Mg$_{2}$HgSe$_{3}$ in Cc
functional: HSE06
calculated least direct gap: 2.15 eV
calculated band gap with spin-orbit coupling: 2.04 eV

A15 Nb$_{3}$Rh
functional: r2SCAN
root-mean-square Fermi velocity: 4.23 10⁵ m/s
plasma frequency along a: 3.84 eV
plasma frequency along b: 3.84 eV
plasma frequency along c: 3.84 eV

K$_{2}$Er$_{2}$B$_{2}$SeO$_{10}$ in P2$_{1}$/c
functional: r2SCAN
shear modulus: 57 GPa
Young's modulus: 149 GPa

Ga$_{3}$AlP$_{4}$ in I$\bar{4}$2m
functional: a fit to the RPA's screening (on r²SCAN's bands)
inverse range of the screening: 1.24 Å⁻¹

Ag$_{6}$ZnIn$_{2}$ in Cmcm
functional: r2SCAN
net magnetic moment: 0.00 μB per atom

AgCd$_{2}$InSe$_{4}$ in Pmn2$_{1}$
functional: r²SCAN+rVV10
volume: 28.0 Å³ per atom

Sc2HfSe4 in Cmmm
functional: r2SCAN
phonon-limited resistivity at 300 K along the best direction in r2SCAN: 45.11 μΩ cm
ratio of the highest to the lowest resistivity by direction in r2SCAN: 1.73
phonon-limited resistivity at 77 K by Ziman's formula in r2SCAN: 12.22 μΩ cm
rise of the phonon-limited resistivity with temperature at 300 K in r2SCAN: 0.349 % per K
Drude lifetime of the electrons at 300 K in r2SCAN: 4.8 fs
plasma energy in r2SCAN: 4.04 eV

Mg$_{2}$Si$_{2}$AsP$_{3}$ in C2, temperature: 300, mass of: As, mass: 31.0
functional: Boltzmann equation in r²SCAN, with As's mass set to 31
mean lattice thermal conductivity at 300 K by the Boltzmann equation in r2SCAN, with one element's mass changed: 24.41 W/(m K)
lattice thermal conductivity in its best direction at 300 K by the Boltzmann equation in r2SCAN, with one element's mass changed: 25.01 W/(m K)
lattice thermal conductivity in its worst direction at 300 K by the Boltzmann equation in r2SCAN, with one element's mass changed: 23.95 W/(m K)
ratio of the best direction's lattice thermal conductivity to the worst's at 300 K by the Boltzmann equation in r2SCAN, with one element's mass changed: 1.04
mean lattice thermal conductivity with one isotope of each element at 300 K by the Boltzmann equation in r2SCAN, with one element's mass changed: 24.92 W/(m K)
mean width of the phonons, as a share of their frequency, at 300 K by the Boltzmann equation in r2SCAN, with one element's mass changed: 0.62 %

(10-12)-oriented hexagonal Fe4ErB surface in P6/mmm
functional: r2SCAN
surface energy: 2.42 J/m²

YWO$_{4}$ in Cmmm
functional: r²SCAN+U
formation energy: -2.91 eV per atom

Hf3GeO8 in I-42m
functional: DD-RSH-CAM with spin-orbit coupling
calculated excess of the least direct gap over the band gap by DD-RSH-CAM: 0.15 eV

Zr3PtC in Cmcm, (130) surface
functional: r2SCAN
surface energy: 1.80 J/m²

Nb8Fe in Fmmm, (101) surface
functional: r²SCAN+rVV10
surface energy: 2.78 J/m²

Rb$_{3}$NaTe$_{2}$ in Ibam
functional: G0W0 with spin-orbit coupling
calculated band gap: 3.34 eV

B2 ScAl in Pm-3m
functional: G₀W₀@r²SCAN
lifetime of electrons at 2 eV by G0W0: 3.5 fs
inelastic mean free path of electrons at 2 eV by G0W0: 1.2 nm
inelastic mean free path of electrons at 5 eV by G0W0: 0.5 nm
lifetime of holes at 2 eV by G0W0: 6.0 fs
inelastic mean free path of holes at 2 eV by G0W0: 3.6 nm

CrTaO4 in P2/c
functional: r²SCAN+U
shear modulus: 101 GPa
Young's modulus: 263 GPa
experiment: CrTaO4 (alloy, P42/mnm): shear modulus = 107 GPa, Young's modulus = 268 GPa

Ag2In2SiSe6 in Cc
functional: Boltzmann equation in r²SCAN+rVV10
share of the lattice thermal conductivity that is tunnelling between modes at 300 K by the Boltzmann equation in r2SCAN: 21.68 %
ratio of the best direction's lattice thermal conductivity to the worst's at 300 K by the Boltzmann equation in r2SCAN: 1.39
lattice thermal conductivity in its worst direction at 300 K by the Boltzmann equation in r2SCAN: 0.49 W/(m K)
mean width of the phonons, as a share of their frequency, at 300 K by the Boltzmann equation in r2SCAN: 5.16 %
mean lattice thermal conductivity at 300 K by the Boltzmann equation in r2SCAN: 0.59 W/(m K)

Mn$_{4}$FeGe in Cmmm
functional: r2SCAN
ratio of the second-greatest to the greatest of the three principal plasma energies: 0.94
share of sunlight that a flat surface absorbs: 42 %
transmittance of daylight through a film 10 nm thick: 19 %
plasmonic quality −ε1/ε2 at 633 nm: 0.02
reflectance at 633 nm: 60 %
contrast of the reflectance between polarisations at 633 nm: 4 points

Sb2TeSe2 in C2/m
functional: Boltzmann equation in r²SCAN+rVV10
share of the lattice thermal conductivity that is tunnelling between modes at 300 K by the Boltzmann equation in r2SCAN: 15.68 %
ratio of the best direction's lattice thermal conductivity to the worst's at 300 K by the Boltzmann equation in r2SCAN: 3.00
lattice thermal conductivity in its worst direction at 300 K by the Boltzmann equation in r2SCAN: 0.49 W/(m K)
mean width of the phonons, as a share of their frequency, at 300 K by the Boltzmann equation in r2SCAN: 4.75 %
mean lattice thermal conductivity at 300 K by the Boltzmann equation in r2SCAN: 0.94 W/(m K)

GdVO4 in I41/amd
functional: r²SCAN+U
remark: without scattering by spins
lattice thermal conductivity along a at 300 K by the Boltzmann equation in r2SCAN+U: 7.47 W/(m K)
lattice thermal conductivity along b at 300 K by the Boltzmann equation in r2SCAN+U: 7.47 W/(m K)
lattice thermal conductivity along c at 300 K by the Boltzmann equation in r2SCAN+U: 9.17 W/(m K)
lattice thermal conductivity in its best direction at 300 K by the Boltzmann equation in r2SCAN+U: 9.17 W/(m K)
mean lattice thermal conductivity with one isotope of each element at 300 K by the Boltzmann equation in r2SCAN+U: 8.08 W/(m K)
experiment: thermal conductivity = 8.5 W/(m K) (in the basal plane, 295 K, quasi-one-dimensional flash method), thermal conductivity = 11.37 W/(m K) (zircon type, along c)

CaMn$_{2}$As$_{2}$ in P$\bar{3}$m1, (10$\bar{1}$1) surface plane
functional: r2SCAN
ionization potential: 3.56 eV

Bi3Te2S in P-3m1
functional: r²SCAN+rVV10
spin polarisation of the current, negative for the minority spin: 0.00 %
root-mean-square Fermi velocity: 2.85 10⁵ m/s
lowest plasma frequency of any direction: 0.07 eV
plasma frequency along a: 0.39 eV
plasma frequency along b: 0.39 eV
plasma frequency along c: 0.07 eV

SrIn$_{2}$O$_{4}$ in Pnma
functional: HSE06
calculated band gap: 3.52 eV
experiment: band gap = 3.6 eV (tunnel structure)

Ba3Al2N4 in Pnna
functional: r2SCAN
lattice thermal conductivity in its best direction at 300 K by the Boltzmann equation in r2SCAN: 5.53 W/(m K)

ω-RhCu$_{2}$Al$_{7}$, (101) surface plane
functional: r2SCAN
surface energy: 1.35 J/m²

wurtzite-stannite Cu$_{2}$CdSiS$_{4}$
functional: r²SCAN+rVV10
net magnetic moment: 0.00 μB per atom

argutite (GeO$_{2}$)
functional: HSE06
lattice thermal conductivity in its best direction at 300 K by the Boltzmann equation in HSE06: 62.70 W/(m K)

Nb$_{2}$Co in I4/mcm, (101) surface plane, NSP calculation
functional: r2SCAN
surface energy: 2.73 J/m²

Y$_{3}$InTe$_{2}$ in Immm, temperature: 300, mass of: Te, mass: 16.0
functional: Boltzmann equation in the hybrid HSE06, with Te's mass set to 16
remark: without scattering by electrons; metallic, and in good metals electrons carry most of the heat; the lattice part leaves out scattering by electrons, so may be too high
lattice thermal conductivity along b at 300 K by the Boltzmann equation in HSE06, with one element's mass changed: 23.68 W/(m K)
lattice thermal conductivity along c at 300 K by the Boltzmann equation in HSE06, with one element's mass changed: 7.37 W/(m K)

Th$_{3}$B$_{2}$C$_{3}$ in P2/m
functional: r2SCAN
volume: 16.2 Å³ per atom

Sc$_{2}$ZnN in Cmcm
functional: r2SCAN
volume: 15.1 Å³ per atom

Pt$_{2}$AuZn$_{4}$ in Cmmm
functional: r2SCAN
density: 12.72 g/cm³
energy above competing phases: 13 meV/atom
cohesive energy: 3.41 eV/atom
states at Fermi level: 0.25 per eV per atom